Simulation summary

[r2SCAN+rVV10] CoRhZrTe6 (space group Pm), no spin: volume = 25 Å³/atom
[r2SCAN+rVV10] Bi2ZnZrO6 (space group Pc): volume = 14 Å³/atom
[r2SCAN+rVV10] BePtSe3 (space group P3m1): volume = 20 Å³/atom
[r²SCAN] ordered In2.5Al0.5O2 (space group R-3m): volume = 16 Å³/atom
[r²SCAN] Ca2CrH6 (space group Fm-3m): volume = 10 Å³/atom
[r²SCAN] Hf2GeO2 (space group P6_3/mmc): volume = 15 Å³/atom
[r2SCAN+rVV10] InNbF8 (space group P4/mmm): volume = 13 Å³/atom
[r²SCAN] Li7SbSe2 (space group I4/mmm): volume = 18 Å³/atom
[r²SCAN] KZn2Po2 (space group C2/m): volume = 35 Å³/atom
[r²SCAN] Sr2RuO5 (space group P2_12_12_1): volume = 14 Å³/atom
[r2SCAN+rVV10] RhZrSbSe5 (space group P6_3mc): volume = 23 Å³/atom
[r2SCAN+U] SrGe2VO6 (space group Pbcn): volume = 13 Å³/atom
[r²SCAN] MgB2O4 (magnesium metaborate) (space group P-42m): volume = 8 Å³/atom
[r²SCAN] Cs3CdO2(NO3) (space group P-1): volume = 23 Å³/atom
[r2SCAN+rVV10] Pd5As3 (space group Amm2): volume = 16 Å³/atom
[r²SCAN] Sc2Re (space group Pm): volume = 21 Å³/atom
[r²SCAN] Ni3RhSi4 (space group Pm): volume = 12 Å³/atom
[r²SCAN] Mn2Co4Si (space group R-3m): volume = 12 Å³/atom
[r²SCAN] YMo4N5 (space group C2/m): volume = 11 Å³/atom
[r²SCAN] LiAg2VO4 (space group P2/c): volume = 14 Å³/atom
[r²SCAN] CaTa2Ni4 (space group P4/mmm): volume = 17 Å³/atom
[r2SCAN+U] LaCo2F7 (space group Cm): volume = 12 Å³/atom
[r2SCAN+rVV10] rock-salt ScAs (space group Fm-3m): volume = 20 Å³/atom; vs measured: volume = 20.39 Å³/atom (diffraction)
[r²SCAN] K2Ba2GaGe2 (space group Pm): volume = 43 Å³/atom